First-principles data

1. FeLuC₂ in Amm2: DFT (PBEsol) bulk modulus B0 185 GPa
2. TaSmON₂ in P2₁2₁2₁: r2SCAN meta-GGA bulk modulus B0 215 GPa
3. monoclinic Li2SnO3 in C2/c: r2SCAN meta-GGA bulk modulus B0 99 GPa
4. FeMoP in Pnma: r2SCAN meta-GGA bulk modulus B0 284 GPa
5. Ga3AlO6 in Pna21: r²SCAN+rVV10 bulk modulus B0 211 GPa
6. OsSbS in Fdd2: r²SCAN+rVV10 bulk modulus B0 165 GPa
7. CdRbBO₃ in P2₁3: r²SCAN+rVV10 bulk modulus B0 53 GPa
8. BeCN₂ in Cmc2₁: r2SCAN meta-GGA bulk modulus B0 201 GPa
9. Cu₂YBa₂Si₂ in R-3m: r²SCAN+rVV10 bulk modulus B0 34 GPa
10. CsRbSn2P2 in P21/m: r2SCAN meta-GGA bulk modulus B0 20 GPa
11. RhMg₂Ge in P6₃/mmc: DFT-LDA bulk modulus B0 104 GPa
12. TcBa₂CsO₆ in P2₁/c: r2SCAN meta-GGA bulk modulus B0 67 GPa
13. SrB₄O₇ in C2: r2SCAN meta-GGA bulk modulus B0 171 GPa
14. CoFe₃Si₄ in R3: r2SCAN meta-GGA bulk modulus B0 223 GPa
15. La₂CsSbTe₂ in P-3m1: r²SCAN+rVV10 bulk modulus B0 35 GPa
16. ZrW2O8 in P-1: r²SCAN+rVV10 bulk modulus B0 78 GPa [observed: ZrW2O8 (alpha, cubic, P213): bulk modulus = 74.5 GPa (300 K, resonant ultrasound)]
17. VO₂F·H₂O in Pc: r²SCAN+D4 bulk modulus B0 35 GPa
18. Ti₄N₅ in P-1: r2SCAN meta-GGA bulk modulus B0 234 GPa
19. In₈BeZn₅PbSe₂₀ in I-4: r²SCAN+rVV10 bulk modulus B0 40 GPa
20. TaGe₂ in Fddd: r2SCAN meta-GGA bulk modulus B0 155 GPa
21. WZr₂Sc₅N₈ in C2/m: DFT (PBEsol) bulk modulus B0 249 GPa
22. Ga₄PtRbGe₂ in P4/mmm: r²SCAN+rVV10 bulk modulus B0 37 GPa
23. ZnFe2(SeO4)4 in P-1: r²SCAN+U bulk modulus B0 29 GPa
24. BiAu₂SrSb in P2₁/m: r²SCAN+rVV10 bulk modulus B0 68 GPa
25. AlB2-type CaB₂: r²SCAN+rVV10 bulk modulus B0 126 GPa
26. MgV₂O₈H₄ in C2: r²SCAN+rVV10 bulk modulus B0 53 GPa
27. GaAsSe in Pbam: r2SCAN meta-GGA bulk modulus B0 17 GPa
28. GaAuZr₃ in Pmc2₁: r2SCAN meta-GGA bulk modulus B0 122 GPa
29. MoSeBr in F-43m: r²SCAN+rVV10 bulk modulus B0 64 GPa
30. AgPt in P-6m2: DFT (PBEsol) bulk modulus B0 198 GPa
31. AlPtMn in P6₃/mmc: r2SCAN meta-GGA bulk modulus B0 154 GPa
32. RbCsTe₃ in Cmc2₁: r²SCAN+rVV10 bulk modulus B0 14 GPa